Task: estimate the r²SCAN result for CuBS₂ (Pmc2₁, orthorhombic).
Answer: atomic volume 14.1 A^3/atom

Task: estimate the r2SCAN+rVV10 result for ordered YSb₀.₅As₀.₅ (R-3m, rhombohedral).
Answer: magnetic moment per atom 0.00 μB/atom

Q: What does GGA-PBE give for GdHS (P6₃/mmc, hexagonal)?
A: The mass per unit volume is 6.71 g/cm^3, the formation energy ΔEcp relative to the most competing phases is -115 meV per atom and the cohesive energy per atom is 4.55 eV per atom.

Q: What does r2SCAN+rVV10 give for MoO₃ (Cmcm, orthorhombic)?
A: The atomic volume is 13.9 A^3/atom.
As measured, MoO3 (Pnma) has a volume of 12.69 Å³/atom (diffraction).

Task: estimate the r²SCAN result for MnOsAl (P-1, triclinic).
Answer: magnetic moment per atom 0.00 μB/atom

Q: What does r²SCAN give for Ni2In-type Rb₂S?
A: The atomic volume is 32.7 A^3/atom.
In experiments on Rb2S (Fm-3m), the volume is 37.31 Å³/atom (diffraction).

Q: What does r²SCAN give for Ba₂ScGaS₅ (Ima2, orthorhombic)?
A: The atomic volume is 26.4 A^3/atom.

Task: estimate the r2SCAN0 result for Cs₃LuCl₆ (Fm-3m, cubic).
Answer: atomic volume 39.3 A^3/atom

Q: What does r²SCAN give for RuInGa (Fdd2, orthorhombic)?
A: The heat of formation is -0.17 eV per atom.

Task: estimate the a fit to the RPA's screening (on r2SCAN's bands) result for K2BaSrAs2 (P21/m).
Answer: screening parameter 1.12 Å⁻¹

Task: estimate the r2SCAN+U result for Na2NiMn4Cl13 (P-1) (remark: the magnetic order is undecided).
Answer: magnetic moment per atom 0.85 μB/atom

Q: What does PBE disordered spins, mean field give for MnFeBeB (Pmc2₁, orthorhombic) (transition: Curie)?
A: The mean-field Curie temperature from disordered local moments is 1191 K.

Task: estimate the r2SCAN+U result for Hg₃FeF₆ (R32, rhombohedral).
Answer: magnetic moment per atom 0.00 μB/atom

Task: estimate the r²SCAN result for AgCuZr₂S₄ (C2/m, monoclinic).
Answer: atomic volume 18.1 A^3/atom

Q: What does r2SCAN+rVV10 give for RbRuBr6 (R-3m)?
A: The calculated bandgap is 0.17 eV.

Task: estimate the r²SCAN result for ZrMoTe₂S₂ (P3m1, trigonal).
Answer: magnetic moment per atom 0.00 μB/atom